We ran G0W0@r2SCAN on ordered KMg₀.₅Cd₀.₅Br₃ [P2₁/m] and found that its computed minimum direct gap minus fundamental gap from G0W0, excluding exciton binding is 0.25 eV. We ran r2SCAN+U+rVV10 on CrO₃ [Ama2] and found that its net spin moment is 0.00 μ_B/atom. When ordered Mg₀.₅Cd₀.₅Te [R3m] is calculated with r2SCAN meta-GGA, the net spin moment is 0.00 μ_B/atom. When Fr₂Zn₃S₄ [Ibam] is calculated with HSE06 hybrid DFT, the E_form is -1.07 eV per atom. We ran DFT (PBE) on U₂CoNiSn₂ [P4̄m2] and found that its E_form is -0.15 eV per atom. When KFeO2 [Ima2] is calculated with r2SCAN+U, the computed band gap is 3.65 eV. When AgMnO₂ [C2/m] is calculated with r2SCAN meta-GGA, the volumetric mass density is 6.48 g cm⁻³, the energy above the convex hull of competing phases is 81 meV atom⁻¹ and the cohesive energy per atom is 4.37 eV per atom. We ran r2SCAN+rVV10 on NbOF₃ [Cmcm] and found that its volumetric mass density is 4.30 g cm⁻³, its energy above the convex hull of competing phases is -42 meV atom⁻¹ and its cohesive energy per atom is 5.75 eV per atom. We ran r2SCAN meta-GGA on K₂SiTe₃ [C2/m] and found that its volumetric mass density is 3.45 g cm⁻³, its energy above the convex hull of competing phases is 12 meV atom⁻¹ and its cohesive energy per atom is 2.98 eV per atom. When GdFe₂Si₂ [I4/mmm] is calculated with r2SCAN+rVV10, the modulus of rigidity is 76.1 GPa and the Young's modulus is 191 GPa. Experiment gives BiCdO2I (alloy, I4/mmm) a band gap of 2.52 eV (nanostructure, optical absorption edge). We ran HSE06 hybrid DFT on BiCdO₂I [P4mm] and found that its computed Eg (direct) is 3.03 eV. When TlCaI₃ [R3̄] is calculated with HSEsol, the volume per atom is 43.4 Å³ per atom. When LuTaO₄ [P4/nbm] is calculated with DFT (PBE), the net spin moment is 0.00 μ_B/atom. Experiment gives Cu2P2O7 (C2/c) a density of 4.15 g/cm³. We ran DFT (PBE) on beta-Cu₂P₂O₇ [C2/m] and found that its volumetric mass density is 3.85 g cm⁻³, its energy above the convex hull of competing phases is -6 meV atom⁻¹ and its cohesive energy per atom is 4.83 eV per atom. When BaFe2O2Se2 [C2/m] is calculated with r2SCAN meta-GGA, the E_form is -1.52 eV per atom. When Pr4SbO4I [Cmmm] is calculated with DFT (PBE), the volumetric mass density is 6.45 g cm⁻³ and the energy above the convex hull of competing phases is -6 meV atom⁻¹. When KYCu₂O₄ [P4/mmm] is calculated with r2SCAN meta-GGA, the volumetric mass density is 5.10 g cm⁻³, the energy above the convex hull of competing phases is 4 meV atom⁻¹ and the cohesive energy per atom is 4.91 eV per atom. When Sr2CrRuO6 [R-3] is calculated with r2SCAN meta-GGA, the maximum local magnetic moment is 2.15 μ_B, the magnetic polarization J is 0.00 T and the ferromagnetic stabilization energy relative to the lowest competing magnetic order is -286.7 meV per magnetic atom. In experiments on MnRe2O8 (phase not stated), the density is 5.12 g/cm³. We ran r2SCAN+rVV10 on MnRe₂O₈ [P3̄m1] and found that its volumetric mass density is 5.32 g cm⁻³, its energy above the convex hull of competing phases is 20 meV atom⁻¹ and its cohesive energy per atom is 5.68 eV per atom. When Co₃V₃O₈ [Imm2] is calculated with r2SCAN meta-GGA, the net spin moment is 0.29 μ_B/atom. We ran r2SCAN+rVV10 on Hg₃GeO₂F₆ [P3̄m1] and found that its volumetric mass density is 7.10 g cm⁻³, its energy above the convex hull of competing phases is -47 meV atom⁻¹ and its cohesive energy per atom is 3.21 eV per atom. We ran r2SCAN+rVV10 on Ba3Gd2Th5As10 [P-3m1] and found that its modulus of rigidity is 43 GPa and its Young's modulus is 107 GPa. We ran r2SCAN meta-GGA on FeCrTiS₄ [Imma] and found that its net spin moment is 0.00 μ_B/atom. We ran r2SCAN meta-GGA on Sc₂Zr₆In [P6̄m2] and found that its modulus of rigidity is 44 GPa and its Young's modulus is 113 GPa. We ran r2SCAN+rVV10 on TlCd2Se3 [P1] and found that its first-step O₂ uptake by mass is 14.4 %. We ran r2SCAN meta-GGA on Li3ScO3 [Pm-3m] and found that its volume per atom is 10.3 Å³ per atom. In experiments on CaSO4 (orthorhombic, Cmcm), the formation enthalpy is -1434.1 kJ/mol, or -2.4772 eV/atom (298 K). We ran DFT (PBE) on CaSO₄ [I4₁/amd] and found that its E_form is -2.16 eV per atom. When CsLi₂Sn₂Ge₂ [R3̄m] is calculated with r2SCAN meta-GGA, the net spin moment is 0.00 μ_B/atom. We ran r2SCAN meta-GGA on Li₈N₂Se [I4₁md] and found that its computed band gap is 2.55 eV. When Pb₂Fe₅O₉ [Cm] is calculated with r2SCAN+U, the volume per atom is 14.3 Å³ per atom. When Ti₂PTe₂ [R3̄m] is calculated with r2SCAN+D4, the volumetric mass density is 5.68 g cm⁻³, the energy above the convex hull of competing phases is -11 meV atom⁻¹ and the electronic density of states at the Fermi level N(EF) is 0.39 per eV per atom. When MnVF7 [C2/m] is calculated with r2SCAN+U (remark: the magnetic order is undecided), the maximum local magnetic moment is 3.29 μ_B, the magnetic polarization J is 0.28 T and the ferromagnetic stabilization energy relative to the lowest competing magnetic order is 0.0 meV per magnetic atom.